r2SCAN predicts that zincblende scandium mononitride has a lattice constant a of 4.884 Å.

revPBE gives Bi replacing Ti in strontium titanium oxide (SrTiO3) (R3m, rhombohedral) (site fraction 1/7) a net spin moment of the cell of 1 μB and a largest spin moment on one atom of 0.172 μB.

PBEsol predicts that NbP (I41md) (remark: doubtful) has a calculated gap between filled and empty levels of 0.077 eV.

PBE predicts that a neutral In-on-Ga antisite (site 1 of 2) in InGaAlN3 (Cm) (36-atom cell, from the pure elements) has a formation energy of 1.2 eV.

PBE gives TaNb2CN2 (Pm) a volume of 12 Å³ per atom.

rSCAN gives CdIn2SeS3 (P1, triclinic) (remark: doubtful: it includes the strain energy of another functional's geometry) an energy of mixing from CdIn2Se4 and CdIn2S4 in the I-4 structure of 1.718 meV/atom.

PBEsol predicts that the hexagonal lanthanum(III) chloride(0001) surface (P63/m, hexagonal) (slab thickness = 4.3 Å) has an ionization energy of 8.3 eV.

As measured, GeO2 (P42/mnm) has a band gap of 4.68 eV (rutile). revTPSS predicts that rutile GeO2 (P42/mnm) has a calculated widest gap near the Fermi level of 1.795 eV and a calculated gap between filled and empty levels of 1.795 eV.

PBEsol predicts that S replacing I in K3ClI2 (P-3m1, trigonal) (site fraction 1/8) has a calculated widest gap near the Fermi level of 3.350 eV and a calculated gap between filled and empty levels of 0.000 eV.

r2SCAN+rVV10 predicts that the KLaTi2O6(100) surface (I-42m, tetragonal) (slab thickness = 10.9 Å) has a surface energy of 1.3 J/m².

PBE gives Si replacing Ge (next to 1 Al, 4 In and 4 Mn) in ordered In0.5Al0.5MnGe (P4mm, tetragonal) (12.5% Si doping) a density of states within about 0.4 eV of the Fermi level of 0.524 states/eV per atom, a spin polarisation near the Fermi level of -2.64 %, a net spin moment of the cell of 16.82 μB and a largest spin moment on one atom of 2.223 μB.

PBE predicts that the α-AuTi3(111) surface (Pm-3m, cubic) (slab thickness = 11.6 Å) has a work function of 4.2 eV.

When CuInSe2 (I-42d) is measured, the Poisson's ratio is 0.35 (polycrystal, 295 K, from pulse-echo speeds of sound), the longitudinal speed of sound is 4.143 km/s (polycrystal, 295 K, ultrasonic pulse-echo) and the transverse speed of sound is 1.982 km/s (polycrystal, 295 K, ultrasonic pulse-echo). When CuInSe2 (chalcopyrite, I-42d) is measured, the Debye temperature is 218 K. r2SCAN+rVV10 predicts that copper indium selenide (CuInSe2) (P-4m2, tetragonal) (remark: doubtful) has an elastic constant C44 of 29.33 GPa, a Poisson's ratio (Hill average) of 0.352, a longitudinal speed of sound in a polycrystal of 4.003 km/s, a transverse speed of sound in a polycrystal of 1.914 km/s and an elastic Debye temperature of 221.4 K.

LDA predicts that Cl replacing O in tetragonal stannous oxide (site fraction 1/16) has a density of states within about 0.4 eV of the Fermi level of 0.073 states/eV per atom.

PBE predicts that ordered Hf0.5Zr0.5O2 (I-4m2, tetragonal) has a lattice constant a of 4.027 Å, a lattice constant c of 10.69 Å, a density of 6.393 g/cm³, a mean distance to the nearest neighbour of 2.079 Å and a shortest distance between two atoms of 2.076 Å.

PBEsol gives the CdHg2Te3(010) surface (Imm2, orthorhombic) (slab thickness = 13.8 Å) an ionization energy of 5.0 eV.

PBEsol predicts that the FePtNi2(110) surface (Pmmm, orthorhombic) (slab thickness = 4.2 Å) has a calculated band gap of 0.0 eV.

r2SCAN+rVV10 gives Mg replacing Si (site 6 of 8) in SnSi2 (P3m1, trigonal) (site fraction 1/32) (remark: doubtful) a substitution energy of 1.0 eV.

r2SCAN+rVV10 gives Hf replacing Zr in zirconium(III) chloride (ZrCl3) (P63/mcm, hexagonal) (site fraction 1/6) (remark: doubtful: it includes the strain energy of another functional's geometry) a substitution energy of 0.3 eV.

PBE gives ordered Hf0.2Ti0.8N (I4/m, tetragonal) a lowest optical phonon at the zone centre (negative if imaginary) of 162.7 cm⁻¹.

LDA predicts that W3MoS4Te3Se (Pm) has a hole mass (harmonic mean over directions) of 1.202 m_e.

r2SCAN predicts that ordered TaNSe0.5S0.5 (P4mm, tetragonal) has a volume of 13 Å³ per atom.

rVV10 gives an atomically thin sheet of ordered PbSnS1.5Se1.5 (C2/m, monoclinic) (N = 2 layers) a work function of 5.7 eV.

Measurements on GaP (F-43m) find a shear modulus of 56 GPa (polycrystal, 298 K), a Young's modulus of 142 GPa, a C11 of 141.2 GPa (zincblende, single crystal, 300 K, n-type, 1-8e16 cm-3), a C12 of 62.53 GPa (zincblende, single crystal, 300 K, n-type, 1-8e16 cm-3), a C44 of 70.47 GPa (single crystal, 300 K) and a Poisson's ratio of 0.307 (zincblende). PBE+D3 predicts that 3C-gallium(III) phosphide has a shear modulus (Hill average) of 50.18 GPa, a Young's modulus (Hill average) of 123.8 GPa, an elastic constant C11 of 125.0 GPa, an elastic constant C12 of 53.74 GPa, an elastic constant C44 of 63.16 GPa and a Poisson's ratio (Hill average) of 0.234.

AM05 predicts that the InGa2P3(10-10) surface (P63mc, hexagonal) (slab thickness = 10.2 Å) has an electron affinity of 3.7 eV.

PET-MAD-S 1.6 (machine-learned potential) gives the ordered Hg0.5Zn0.5S(11-20) surface (P3m1, trigonal) (slab thickness = 7.9 Å) a surface energy of 0.3 J/m².

When As2O3 (monoclinic, P21/c) is measured, the band gap is 4.0 eV. r2SCAN+rVV10 predicts that diarsenic trioxide (As2O3) (Fdd2, orthorhombic) has a calculated smallest direct gap of 3.780 eV.

PBE+D3(BJ) gives a neutral missing Au atom (12-fold site) in γ-brass Au5Cd8 (supercell of 26 atoms) (remark: doubtful) a density of states within about 0.4 eV of the Fermi level of 0.291 states/eV per atom.

PET-OMAD-S (machine-learned potential) predicts that In3P2As (Imm2) has a shear modulus (Hill average) of 29.39 GPa, a Young's modulus (Hill average) of 75.97 GPa, a Poisson's ratio (Hill average) of 0.292, a Vickers hardness (empirical estimate) of 4.437 GPa, a longitudinal speed of sound in a polycrystal of 4.448 km/s and a transverse speed of sound in a polycrystal of 2.409 km/s.

SevenNet-l3i5 (machine-learned potential) predicts that Fe5CuPd2N2 (I4/mmm, tetragonal) has a formation energy of -0.1 eV per atom.

r2SCAN+SOC predicts that the (100) facet of lautite (CuAsS) (slab thickness = 11.3 Å) has an electron affinity of 4.1 eV.

r2SCAN gives ordered Zr0.5Ti0.5Te2 (P2/m, monoclinic) (remark: doubtful: the k-mesh, or the interpolation on it, may be too coarse) a density of states within about 0.2 eV of the Fermi level of 0.296 states/eV per atom.